Simulation summary

Compound	Space group	Method	Average volume per atom [A^3/atom]	experiment
Zr3Pt2AuAl3	#189	PBEsol	17.7	-
Mg6Zn3HgS2Te8	#8	r2SCAN	30.2	-
Li2CdSiTe2Se2	#5	rMS-RPBEl	28.1	-
SnGe5	#36	r2SCAN	24.7	-
Au2Sn3	#167	PET-OMat-S (machine-learned potential)	25.9	-
YBi3C6N12	#146	HSE06	17.5	-
UBN	#63	PBEsol	11.1	volume 11.75 Å³/atom (diffraction)
zircon-type BiVO4	-	r²SCAN+D3(BJ)-ATM	14.2	volume 14.63 Å³/atom (diffraction)